| crystal | symmetry | case | theory | remark | result | expt. |
|---|---|---|---|---|---|---|
| SrCa2Pt9 | C2/m, monoclinic | Mg incorporated on the Ca sublattice (MgCa), 1 in 6 | r²SCAN | - | substitution energy 1.37 eV | - |
| LiZrPdAl | F-43m | Hf substituting for Zr, 1 in 8 | GW (G0W0@r2SCAN) | - | calculated largest eigenvalue gap in the neighborhood of the Fermi level 1.177 eV; calculated electronic gap between occupied and empty levels 1.177 eV | - |
| K2PdSe2 | Immm, orthorhombic | neutral Se-on-Pd antisite defect (SePd), 35-atom cell | DSH | - | calculated largest eigenvalue gap in the neighborhood of the Fermi level 2.368 eV; calculated electronic gap between occupied and empty levels 2.368 eV | - |
| K2LiSb | Cmcm | neutral Li interstitial, 32-atom cell, from the pure elements | HSE06 | doubtful: it includes the strain energy of another functional's geometry | defect formation enthalpy ΔHf 1.06 eV | - |
| CsReF8 | P4/nmm, tetragonal | Rb incorporated on the Cs sublattice (RbCs), 1 in 4 | HSE06 | - | lattice parameter a 7.901 angstrom; c lattice constant 5.379 angstrom; ⟨dNN⟩ (dopant site, 12-fold coordination) 3.208 angstrom; per-atom volume change ΔV/V0 -2.047 % | - |
| WAs2 | C2/m, monoclinic | Ta incorporated on the W sublattice (TaW), 16.7% Ta | r²SCAN | - | lattice parameter a 9.120 angstrom; cell parameter along the b axis 3.371 angstrom; c lattice constant 7.700 angstrom; ⟨dNN⟩ (dopant site, 11-fold coordination) 2.829 angstrom; per-atom volume change ΔV/V0 1.087 % | - |
| Y2SSe2 (010) | Immm, orthorhombic | 8.4 Å film | LDA | doubtful: it includes the strain energy of another functional's geometry | surface formation energy 0.57 J/m2 | - |
| HfIn7Bi8 | C2, monoclinic | far pair | r²SCAN | - | DOS within ~0.4 eV of EF 0.445 states/eV per atom | - |
| CsRhSe2 (11-20) | R3m, rhombohedral | 7.8 Å film | r²SCAN | - | surface formation energy 0.46 J/m2 | - |
| La4Y4Bi3Sb | I4mm, tetragonal | - | r2SCAN+D3(BJ)+SOC | - | DOS within ~0.4 eV of EF 0.891 states/eV per atom; LaYBi–LaYSb mixing energy (P4/nmm endmembers as reference) 0.897 meV per atom | - |
| SnSiCo6Ge4 | P6/mmm, hexagonal | - | r²SCAN | - | crystal density 7.965 g/cm³; mean nearest-neighbor separation 2.408 angstrom; lattice parameter a 4.998 angstrom; c lattice constant 7.621 angstrom; average distance d_avg from Sn to the 6 nearest atoms 2.499 angstrom; average distance d_avg from Si to the 6 nearest atoms 2.499 angstrom | - |
| Sr2Mn3As2O2 | C2/m, monoclinic | - | r²SCAN | - | DOS within ~0.4 eV of EF 0.352 states/eV per atom; degree of spin polarisation around EF -19.43 %; maximum local spin moment 4.266 Bohr magnetons | Sr2Mn3As2O2 (I4/mmm): ordered moment = 3.5 μB (for Mn, 4 K, neutron powder diffraction) |